tetragonal Pb3O4: theory against experiment

Static dielectric constant: expt.: 17.8 (at 400 MHz); 20 (powder, 300 K, dielectric measurement) | calculated: r2SCAN 15.6; r2SCANh 14.9
Highest zone-center phonon (calculated without LO-TO splitting): expt.: 548 cm⁻¹ (minium, powder, 295 K, micro-Raman) | calculated: r2SCAN 561 cm⁻¹; r2SCANh 575 cm⁻¹
Lattice constant c: expt.: 6.565 Å (minium); 6.564 Å (tetragonal); 6.566 Å (minium); 6.551 Å | calculated: vdW-DF3-opt2 6.706 Å; LDA 6.601 Å; AM05 6.692 Å; PBEsol 6.67 Å; B3LYP 6.724 Å; r2SCAN+D3 6.606 Å; r2SCAN 6.645 Å; PBE0 6.605 Å; revTPSS 6.696 Å; HSE06 6.609 Å; PBE 6.775 Å; RPBE 6.848 Å; revPBE 6.829 Å; revPBE+D3 6.717 Å
Band gap: expt.: 2.1 eV (n-type); 2.14 eV (red lead) | calculated: PBE0 2.85 eV; PBE 1.14 eV; HSE06 with spin-orbit coupling, on the r2SCAN structure 2.03 eV; CAM-B3LYP, on the r2SCAN structure 4.75 eV; G0W0@r2SCAN 2.51 eV; HSE06 2.09 eV; r2SCAN0, on the r2SCAN structure 3.01 eV; PBEsol 1.17 eV; DD-RSH-CAM with spin-orbit coupling, on the r2SCAN structure 2.68 eV; DD-RSH-CAM with spin-orbit coupling 2.68 eV; mBJ 1.90 eV; vdW-DF3-opt2 1.14 eV; LDA 1.19 eV; mBJ, on the r2SCAN structure 1.90 eV
Lattice constant a: expt.: 8.87 Å (PbPb2O4 type); 8.815 Å (minium, 298 K, X-ray diffraction); 8.8 Å (minium) | calculated: r2SCAN+D4 8.939 Å; PBEsol 8.834 Å; PBE+D3 8.883 Å; PBE0 8.939 Å; r2SCAN 8.902 Å; r2SCANh 8.893 Å; BLYP 9.24 Å; LDA 8.7 Å; vdW-DF3-opt2 8.884 Å; HSE06 8.945 Å; vdW-DF-cx 8.834 Å; revPBE 9.182 Å; revTPSS 8.898 Å; PBE 9.04 Å
Volume: expt.: 18.20 Å³/atom (293 K, diffraction) | calculated: PBE0 18.85 Å³/atom; rev-vdW-DF2 19.03 Å³/atom; r2SCAN+rVV10 18.3 Å³/atom; PBE 19.78 Å³/atom; AM05 19.04 Å³/atom; vdW-DF-cx 18.6 Å³/atom; MACE-MPA-0 (machine-learned potential) 19.7 Å³/atom; optB88-vdW 19.16 Å³/atom; HSE06+D3 17.94 Å³/atom; HSE06 18.88 Å³/atom; r2SCAN0 18.35 Å³/atom; r2SCANh 18.61 Å³/atom; PBEsol 18.56 Å³/atom; r2SCAN 18.77 Å³/atom
Cohesive energy: expt.: 3.3927 eV per atom (tetragonal, 0 K) | calculated: r2SCAN+rVV10 4.16 eV/atom; r2SCAN 4 eV/atom
Density: expt.: 8.8 g/cm³ (powder, red lead pigment, specific gravity) | calculated: PBEsol 8.748 g/cm³; r2SCAN 8.67 g/cm³; r2SCANh 8.74 g/cm³; r2SCAN+rVV10 8.88 g/cm³; HSE06 8.61 g/cm³
Formation energy: expt.: -718.4 kJ/mol, or -1.064 eV/atom (formation enthalpy, 298.15 K); -172.4 kcal/mol, or -1.068 eV/atom (formation enthalpy, 291 K) | calculated: optB88-vdW -1.176 eV/atom; HSE06+D3 -0.98 eV/atom; PBE0 -0.991 eV/atom; HSE06, corrected for spin-orbit coupling -0.858 eV/atom; PBEsol -1.056 eV/atom; PBE -1.016 eV/atom; LDA -1.235 eV/atom; rev-vdW-DF2 -1.112 eV/atom; HSE06 -0.967 eV/atom; SevenNet-0 (machine-learned potential) -1.078 eV/atom; r2SCAN -1.166 eV/atom; optB86b-vdW -1.121 eV/atom; r2SCAN+rVV10, corrected for spin-orbit coupling -1.093 eV/atom; rVV10 -1.15 eV/atom